Calculated properties

| Crystal | Symmetry | Case | Method | Remark | Result | lab value |
|---|---|---|---|---|---|---|
| Sn₂GeTeSe₃ | Cm, #8 | - | HSE06 hybrid DFT | - | calculated band-gap energy 0.00 eV | - |
| SrRuCoO6 | P312 | neutral Ru interstitial, 27-atom cell | PBEsol+SOC | doubtful: the moment doesn't fit the electron count, so bands are partly filled on this k-mesh | total magnetization of the cell 2.826 μB; highest spin magnetic moment among all atomic sites 1.363 μB; highest atom-resolved orbital moment mL in absolute value 0.036 μB | - |
| molybdenum monoboride | C2/c, #15 | substitutional cobalt on the molybdenum site, 1 in every 14 substituted | DFT (PBEsol) | - | density of states within about 0.4 eV of the Fermi energy 0.462 states/eV per atom | - |
| ZrSSe | Pmn21 | sheet, 3 layers | TASK | - | valence band maximum below the vacuum level 6.34 eV | - |
| FeIr₂Rh (1 1 0) surface | Pmm2, #25 | 6.5-Å-thick slab | DFT (PBEsol) | not the ground state | surface energy σ 2.48 J/m² | - |
| aragonite CaCO3 | Pnma | (001) surface, 15.9 Å film | HSE06 hybrid DFT | - | calculated smallest direct gap 5.527 eV | - |
| Mo₃ReS₆Te₂ | Pmm2, #25 | neutral sulfur-site vacancy (site 3 of 3), 24-atom cell, μi = μi(pure element) | rVV10 | - | formation enthalpy 3.17 eV | - |
| Cr23C6 | Fm-3m | - | r2SCAN meta-GGA | - | formation enthalpy 0.10 eV per atom | formation enthalpy -289.9 kJ/mol (298 K, adiabatic oxygen combustion calorimetry) |